- RuSi4P4(1-10) slab (space group P1, No. 1): r2SCAN+rVV10 (remark: may be polar) surface formation energy 1.66 J m⁻²
- ZB indium phosphide: HSE06 calculated direct band gap 1.35 eV, calculated band-gap energy (incl. SOC) 1.32 eV; vs lab value: band gap 1.42 eV (zincblende, 0 K), band gap 1.34 eV (zincblende, 300 K)
- HfMgF6 (space group Fm-3m, No. 225): HSE06 calculated band gap 9.73 eV
- FeRh5Al6 (space group Immm): r2SCAN magnetic moment per atom 0.00 μB/atom
- BaTeS3(001) slab (space group Pnma, No. 62): r2SCAN+rVV10 surface formation energy 0.41 J m⁻²
- Ru3MnY2 (space group P63/mmc, No. 194): r2SCAN maximum magnetic moment on an individual atom 3.65 μB, μ_0M_s 0.26 T, magnitude of the spin polarisation P at the Fermi energy 28 %, E(lowest non-FM order) − E(FM) 33.5 meV per magnetic atom
- AlCo4Mn3 (space group Im-3m, No. 229): r2SCAN bulk elastic modulus 202 GPa
- Co3Cu3Te2O12 (space group R-3, No. 148): r2SCAN+U density 6.14 g cm⁻³, ΔE vs. competing phases -6 meV/atom
- VPt4 (space group Cmmm): r2SCAN calculated band gap 0.00 eV
- strontium pyroniobate (space group Cmcm, No. 63): derived from the RPA on formation and cohesion (on r2SCAN's orbitals) formation energy per oxygen atom in the random phase approximation -4.92 eV
- titanium aluminum carbide 312 MAX phase: the RPA on formation and cohesion (on r2SCAN's orbitals) (remark: from hcp Ti) formation energy in the random phase approximation -0.82 eV per atom
- B1 calcium sulfide: r2SCAN bulk elastic modulus 62 GPa; vs lab value: bulk modulus 64 GPa (high-pressure equation of state)
- Mn2SrAs2 (space group I4/mmm, No. 139): r2SCAN bulk elastic modulus 51 GPa
- Ni4YAs2 (space group P42/mnm, No. 136): r2SCAN V/N 13.9 Å³ per atom
- GaGe2Sb (space group I-42d, No. 122): r2SCAN+rVV10 bulk elastic modulus 60 GPa
- Ti5Zn2Ga (space group I4/mmm): r2SCAN (remark: the magnetic order is undecided) maximum magnetic moment on an individual atom 0.57 μB, μ_0M_s 0.21 T, magnitude of the spin polarisation P at the Fermi energy 5 %
- NbTi3C4 (space group Pm-3m, No. 221): r2SCAN density 5.66 g cm⁻³, ΔE vs. competing phases 2 meV/atom, cohesive energy per atom 7.29 eV per atom, Fermi-level density of states 0.23 per eV per atom
- cesium selenide (space group Pnma, No. 62): HSE06 calculated band gap 2.76 eV
- Y2SrTe4 (space group P2/m, No. 10): r2SCAN V/N 37.1 Å³ per atom
- MnFe2Co3 (space group P4/mmm), (203) surface: r2SCAN surface formation energy 2.82 J m⁻²
- Al4CaSrO8(101) slab (space group Imm2, No. 44): r2SCAN surface formation energy 1.59 J m⁻²
- KLi2O3H3 (space group P21/m, No. 11): r2SCAN+rVV10 bulk elastic modulus 39 GPa
- Al5Sb3Te3 (space group Pmm2, No. 25): r2SCAN+rVV10 shear modulus 23 GPa, modulus of elasticity 59 GPa
- GdAlO3 perovskite (space group Pnma), (001) surface: r2SCAN surface formation energy 1.75 J m⁻²
- SiNF(010) slab (space group Pmn21, No. 31): r2SCAN+rVV10 ionisation energy 8.50 eV
- SnCd2GeP4 (space group I-4, No. 82): r2SCAN+rVV10 density 4.73 g cm⁻³, ΔE vs. competing phases 4 meV/atom, cohesive energy per atom 3.20 eV per atom
- MgAlH5 (space group C2221): the RPA on a reaction (on r2SCAN's orbitals) ΔE_RPA for H2 evolution 0.19 eV per molecule
- SrP (space group P-62m, No. 189): HSE06 magnetic moment per atom 0.00 μB/atom
- V5Pt (space group C2/m), (100) surface: r2SCAN surface formation energy 2.96 J m⁻²
- K3VO4 (space group Fmm2), no spin: HSE06 calculated direct band gap 5.59 eV, density 2.68 g cm⁻³
- Ruddlesden-Popper Ta2LaNa2O7: r2SCAN shear modulus 49 GPa, modulus of elasticity 128 GPa
- Co3LaGeC (space group P6/mmm, No. 191), NM calculation: r2SCAN bulk elastic modulus 182 GPa